{"formula": "beta-trisilicon tetranitride", "case": "+2.25% (11-20) biaxial strain", "xc": "MACE-MPA-0 (machine-learned potential)", "average volume per atom [Å^3/atom]": 10.9, "experiment": "unstrained Si3N4 (P63/m): volume = 10.40 Å³/atom (295 K, diffraction)"}
{"formula": "ilmenite-type MgSnO3", "sg": "R-3", "xc": "rigid-ion Morse (force field)", "average volume per atom [Å^3/atom]": 11.5}
{"formula": "Ba2YCu3O8", "sg": "P4/mmm, tetragonal", "case": "-1% (001) biaxial strain", "xc": "SevenNet-l3i5 (machine-learned potential)", "E(ε) − E(0) [meV per atom]": 2.231, "half-trace of the in-plane stress tensor (compression negative) [GPa]": -2.814}
{"formula": "Zr3Ge3N8", "sg": "R3, rhombohedral", "xc": "DFT (LDA)", "remark": "doubtful", "reciprocal of the direction-averaged inverse hole effective mass [m_e]": 2.000}